DFT results

crystal  space group  system  theory  remark  result  measured
beta-lead difluoride  -  -  LDA  -  volume 16.4 Å³ per atom  volume 17.46 Å³/atom (diffraction)
Zr2Sn2SSe7  -  sheet  PBE+SOC  -  work function 5.78 eV  -
ZrHfN2  P4/mmm, No. 123  +2% isotropic strain within the (001) plane  PBE  -  lowest optical phonon at the zone centre (negative if imaginary) 162.3 cm⁻¹  -
SnSi2C3  P3m1, No. 156  -3% biaxial strain parallel to (0001), zero out-of-plane strain  PET-OMAD-S (machine-learned potential)  -  lowest optical phonon at the zone centre (negative if imaginary) 111.1 cm⁻¹  -
2H-WSe2  P63/mmc  -3.6% uniaxial strain along [0001]  GFN1-xTB (tight binding)  -  lowest optical phonon at the zone centre (negative if imaginary) 31.24 cm⁻¹  -
Cu4AuPd3  Pmm2, No. 25  uniaxial [001] strain of -3%, laterally clamped  PBE  -  computed band gap 0.00 eV  -
Cd3BN3  P4/mmm, No. 123  -  PBEsol  -  volume 13.2 Å³ per atom  -
InAl2P3  P3m1  -  PBE  doubtful  density of states within about 0.2 eV of the Fermi level 0.348 states/eV per atom  -
ReMo2TiS8  Imm2, No. 44  uniaxial strain ε = +1% along [100]  PBE+D3(BJ)  -  density of states within about 0.4 eV of the Fermi level 0.185 states/eV per atom; energy relative to the unstrained cell 0.977 meV/atom; uniaxial stress, positive in tension 1.978 GPa  -
VLiF4  I41md, No. 109  +3.6% biaxial strain parallel to (100), zero out-of-plane strain  PBE  -  net magnetic moment 0.33 μB per atom  -
NaC8  Fddd, No. 70  -  PBE  -  density 1.981 g/cm³; mean distance to the nearest neighbour 1.581 Å; lattice constant a 4.985 Å; lattice constant b 8.635 Å; lattice constant c 18.55 Å; mean distance from the Na site to its 12 nearest neighbours 2.730 Å  -
BaPbZr2O6  Pmm2  -  PBE0@PBE  -  computed smallest direct gap 5.647 eV  -